Simulation summary

SiO₂ (silica) (P1), V_O⁰ defect (site 2 of 8), silicon-rich, 24 atoms/cell
functional: MACE-MPA-0 (machine-learned potential)
defect formation energy: 1.85 eV

Na₂CO₃ (sodium carbonate) (P1̄), V_C⁰ defect, 36-atom supercell, elemental reference states
functional: r2SCAN+D3(BJ)
remark: doubtful: it includes the strain energy of another functional's geometry
defect formation energy: 6.80 eV

BGa₂Al₃Sb₆ (Cm)
functional: PBEsol
atomic volume: 26.9 Å³/atom

Co₂YGe₂ (I4/mmm)
functional: r2SCAN+rVV10
electronic density of states near the Fermi level (within about 0.2 eV): 0.494 states/eV per atom

(100) Al₃Ga₂P₂As₃ surface (Imm2), slab thickness = 8.0 Å
functional: HSE06+D3(BJ)
calculated minimum direct band gap: 1.905 eV

(001) rutile hafnium oxide surface, slab thickness = 8.0 Å
functional: PBEsol
mean nearest-neighbour distance: 1.993 Å
height difference between the highest and lowest nuclei in the film: 6.372 Å
shortest interatomic distance d_min: 1.938 Å

Mo₄S₇Se (Cm)
functional: r2SCAN+D3(BJ)
lattice parameter a: 25.46 Å
lattice constant b: 3.185 Å
unit-cell parameter c: 5.514 Å
conventional unit cell angle β: 102.5 deg

(100) ZrCo₂Si₂ surface (I4/mmm), slab thickness = 3.7 Å
functional: PBEsol
surface formation energy: 2.65 J/m2

(101̄0) hcp platinum surface (P6₃/mmc), slab thickness = 7.2 Å
functional: PBE
remark: doubtful
electronic density of states near the Fermi level (within about 0.4 eV): 1.551 states/eV per atom

ZrSn2S6, sheet
functional: HSEsol
ionization energy: 7.35 eV

(010) SnMg₂Li surface (Cm), slab thickness = 8.1 Å
functional: LDA
surface formation energy: 0.60 J/m2

(001) Ta₂ZrC₃ surface (Immm), slab thickness = 9.6 Å
functional: PET-OMAD-S (machine-learned potential)
surface formation energy: 4.11 J/m2

NbLaBa₂O₆ (C2/m), V_O⁰ defect (4-fold site), 40-atom supercell, elemental reference states
functional: r2SCAN
defect formation energy: 6.70 eV

(110) MoNb surface (I4₁/amd), slab thickness = 6.7 Å
functional: LDA
vacuum work function: 4.79 eV

AlGa₄As₅ (I4̄)
functional: PBE0@PBE
calculated minimum direct band gap: 1.741 eV
expt.: Al0.2Ga0.8As (alloy, F-43m): band gap 1.76 eV (film, low temperature, -400 mV bias, photocurrent onset)

(111) γ′-Co₃Ta surface, slab thickness = 4.2 Å
functional: PBE
vacuum work function: 4.74 eV

Sb₂S₃ (antimony trisulfide) (R3̄m), free-standing 2D crystal, 1 ML
functional: HSE06
calculated Eg: 1.17 eV
expt.: bulk Sb2S3 (Pnma): band gap 1.62 eV

CaS (calcium sulfide) (R3̄m), biaxially strained by +1.2% in the (111) plane
functional: HSE06@PBE
calculated largest energy gap near the Fermi level: 3.566 eV
calculated E_LUMO − E_HOMO: 3.566 eV
expt.: unstrained CaS (Fm-3m): band gap 4.41 eV

Cs2ClI (R-3m), neutral Cs vacancy, 28-atom cell
functional: LDA
total spin magnetic moment of the cell: 0.996 μ_B
maximum local spin moment: 0.144 μ_B

B3 zinc oxide
functional: PET-MAD-S 1.6 (machine-learned potential)
atomic volume: 11.8 Å³/atom
expt.: ZnO (P63mc): volume 11.90 Å³/atom (298 K, diffraction)

SnZrS₄ (P2/m)
functional: PBE+D3(BJ)
formation energy: -1.05 eV/atom

AlZnScO₄ (R3m)
functional: r2SCAN
me*: 0.43 m_e

willemite-II silicon nitride (I4̄3d), V_N⁰ defect, nitrogen-rich, 28 atoms/cell
functional: r2SCAN
remark: doubtful: it includes the strain energy of another functional's geometry
defect formation energy: 6.01 eV

InGa2AlAs4 (P-4m2), neutral In vacancy, 64-atom cell, from the pure elements
functional: PBEsol
defect formation energy: 2.74 eV